## Ta7Mn6B2C6 (P6/m)
GGA-PBE results
lattice constant a: 9.497 Å
lattice constant c: 3.034 Å

## Ta3NbN4 (C2/c)
SCAN results
density of states within about 0.4 eV of the Fermi level: 0.152 states/eV per atom

## TaVH (Cm), -1% biaxial strain in the (001) plane
GGA-PBEsol results
longest distance from H to its first shell of neighbours: 1.930 Å
strain normal to the (001) plane: 1.399 %

## GePb5 (P3m1)
SCAN results
density of states within about 0.2 eV of the Fermi level: 0.247 states/eV per atom

## BeZn2 (Amm2)
TPSS results
remark: doubtful: it includes the strain energy of another functional's geometry
formation energy: 0.15 eV/atom

## HgCrO3 (P4/mbm)
PBE+U results
volume: 11.6 Å³/atom

## ZrO2 (Pca2_1), -1.2% uniaxial strain along [100]
r²SCAN results
lattice constant a: 5.224 Å
lattice constant b: 5.095 Å
lattice constant c: 5.111 Å
density: 6.015 g/cm³
mean distance to the nearest neighbour: 2.073 Å
shortest distance from Zr to its first shell of neighbours: 2.043 Å
experimental value: ZrO2 (Pca21): a = 5.26, b = 5.068, c = 5.077 Å (diffraction, on the paper's own axes); unstrained ZrO2 (monoclinic, P21/c): density 5.65 g/cm³

## RbK2Mn2F7 (I4/mmm), +1.5% biaxial strain in the (001) plane, other dimensions held
GGA-PBE results
remark: not the ground state
mean distance to the nearest neighbour: 2.296 Å
shortest distance from K to its first shell of neighbours: 2.650 Å
longest distance from K to its first shell of neighbours: 3.077 Å

## Mn2SeSO8 (Amm2), +1% biaxial strain in the (001) plane
r²SCAN results
longest distance from Se to its first shell of neighbours: 1.675 Å
strain normal to the (001) plane: -0.879 %

## SbTaBi2F2 (P-6m2)
PBE+D3(BJ) results
formation energy: -0.68 eV/atom

## Ge2SbVO6 (Amm2)
GGA-PBE results
density: 4.048 g/cm³
mean distance to the nearest neighbour: 1.873 Å
lattice constant a: 7.384 Å
lattice constant b: 5.971 Å
lattice constant c: 7.701 Å
mean distance from the Ge site to its 5 nearest neighbours: 2.306 Å

## CuSe (P4/nmm)
LDA results
remark: without LO-TO splitting
highest zone-center phonon frequency: 246 cm-1
experimental value: CuSe (hexagonal CuSe, P63/mmc): highest zone-centre phonon 262 cm⁻¹ (powder, micro-Raman spectroscopy)